Computed values

HSE06 with independent particles run on monoclinic TiSn9O20 (No. 12) finished: Abbe number from the HSE06 band structure = 31.8, ε∞ (HSE06-IPA) = 3.79, HSE06 absorption coefficient at 193 nm = 28.48 per μm
HSE06+D3 run on Bi3InTe6 (R3m) finished: enthalpy of formation = -0.3 eV atom⁻¹
r²SCAN run on cubic Mn3Sn (No. 225), (110) facet finished: surface formation energy = 1.0 J/m2
r²SCAN run on hexagonal AgScO2 (No. 194) finished: mass density = 5.57 g cm⁻³, energy relative to competing phases = -31 meV atom⁻¹, energy of cohesion = 5.63 eV atom⁻¹
a model fitted to full electron-phonon transport (PBEsol, on bands fitted to HSE06's) run on α-Li3Sb, carriers: electrons finished: optimized power factor S²σ for electron doping (directional mean, model calibrated on full matrix elements) = 7.9 μW/(cm K²)
r²SCAN run on monoclinic Zr2NbC (No. 12) finished: net magnetic moment μ = 0.0 Bohr magnetons per atom
r²SCAN run on tetragonal Mg3MnTe4 (No. 115) (remark: without scattering by spins) finished: lattice contribution to the thermal conductivity along a at 300 K (Boltzmann transport, r2SCAN functional) = 12.20 W/(m·K), lattice thermal cond. κ_latt ∥ b (T = 300 K, r2SCAN, Boltzmann eq.) = 12.20 W/(m·K), lattice thermal conductivity along [001] at 300 K obtained by solving the BTE with r2SCAN force constants = 11.86 W/(m·K), Tr(κL)/3 of the isotopically pure material at 300 K (BTE, r2SCAN functional) = 12.49 W/(m·K), r2SCAN Boltzmann-transport lattice thermal conductivity κl along the best-conducting direction at 300 K = 12.20 W/(m·K)
r2SCAN+rVV10 run on trigonal In2S (No. 164) finished: net magnetic moment μ = 0.0 Bohr magnetons per atom
Boltzmann equation in r2SCAN run on InGaAl2O6 (C2/c) finished: off-diagonal share of the lattice thermal conductivity at 300 K from r2SCAN Boltzmann transport = 8.21 %, max/min LTC anisotropy at 300 K (DFT-r2SCAN + BTE) = 1.43, lowest directional κL at 300 K (r2SCAN) = 5.38 W/(m·K), r2SCAN BTE mode-averaged phonon linewidth normalized by frequency at 300 K = 2.38 %, BTE-calculated mean phonon thermal conductivity κph at 300 K using the r²SCAN functional = 6.30 W/(m·K)
AMSET without the carriers' screening of phonons (r2SCAN's bands fitted to HSE06's, with spin-orbit coupling) run on sulvanite Cu3NbSe4 (P-43m), temperature: 600, bands: hse06, carriers: holes, doping: 19 finished: p-type Seebeck coefficient S (10¹⁹ cm⁻³, 600 K, AMSET) = 438 μV K⁻¹, maximum p-type power factor at 600 K from AMSET = 31.8 μW/(cm K²), AMSET best-axis power factor S²σ at optimal hole doping at 600 K = 31.8 μW/(cm K²), best-to-worst-axis S²σ ratio at 600 K from AMSET, at the hole concentration that maximises the best-axis S²σ = 1.0, peak p-type ZT at 600 K with an assumed lattice thermal conductivity = 1.15
r²SCAN run on tetragonal Nd2MgNi2 (No. 127) finished: compression modulus = 65 GPa
Boltzmann equation in r2SCAN+rVV10 run on tetragonal ordered AlSb0.5As0.5 (No. 122) finished: off-diagonal share of the lattice thermal conductivity at 300 K from r2SCAN Boltzmann transport = 0.43 %, max/min LTC anisotropy at 300 K (DFT-r2SCAN + BTE) = 1.09, κ_lat along the lowest-conductivity axis (T = 300 K, BTE, r²SCAN) = 39.65 W/(m·K), r2SCAN BTE mode-averaged phonon linewidth normalized by frequency at 300 K = 0.24 %, r²SCAN+rVV10 κl,avg at T = 300 K = 42.01 W/(m·K)
r2SCAN+rVV10 run on hexagonal LiBaSb (No. 194) finished: mean atomic volume = 32 Å³ per atom [experiment: volume 31.22 Å³/atom (293 K, diffraction)]
r2SCAN, from the Fermi surface run on cubic V3Sb (No. 221) finished: average plasma frequency = 2.59 eV
r2SCANh run on GaCl2 (Pnna) finished: calculated direct gap Eg^dir = 4.95 eV, calculated band gap including spin-orbit coupling = 4.94 eV, mass density = 2.79 g cm⁻³, energy relative to competing phases = 32 meV atom⁻¹ [experiment: density 2.74 g/cm³]
r2SCAN+rVV10 run on cubic In4GeS4 (No. 205) finished: r2SCAN Boltzmann-transport lattice thermal conductivity κl along the best-conducting direction at 300 K = 3.90 W/(m·K)
r²SCAN run on tetragonal V4MoMn (No. 123), (103) facet finished: surface formation energy = 2.6 J/m2
r2SCAN+rVV10 run on monoclinic Ta2NbSe2S4 (No. 8) finished: largest site-resolved magnetic moment = 0.53 Bohr magnetons, saturation magnetic polarisation Js = 0.00 T, absolute spin polarisation at the Fermi level = 0.00 %, ferromagnetic stabilization energy relative to the lowest competing magnetic order = -15 meV per magnetic atom
Boltzmann equation in r2SCAN run on Pd6Ag3Te (P21/m) (remark: without scattering by electrons; metallic, and in good metals electrons carry most of the heat; the lattice part leaves out scattering by electrons, so may be too high) finished: max/min LTC anisotropy at 300 K (DFT-r2SCAN + BTE) = 1.40, κ_lat along the lowest-conductivity axis (T = 300 K, BTE, r²SCAN) = 1.15 W/(m·K), BTE-calculated mean phonon thermal conductivity κph at 300 K using the r²SCAN functional = 1.41 W/(m·K)
r2SCAN, for the best-conducting or the mean polarisation run on orthorhombic Y3Cu4Si4 (No. 71) (remark: above a zero of ε1 at 1.06 eV that is too damped to count) finished: lowest plasmon energy (best-conducting or mean polarization) = 15.77 eV
r2SCAN+rVV10 run on CBr3F (Pnma), (021) surface finished: surface formation energy = 0.1 J/m2
r2SCAN+U, at 300 K with vibrations run on NiO (Fm-3m) finished: atomic volume at 300 K with phonon contributions (r2SCAN+U) = 9.27 Å³ per atom [experiment: volume 9.11 Å³/atom (diffraction)]
r²SCAN run on InAl2N3 (Cmc21) finished: enthalpy of formation = -1.1 eV atom⁻¹
HSE06 run on cubic ZnBe3Te4 (No. 215) finished: mean atomic volume = 24 Å³ per atom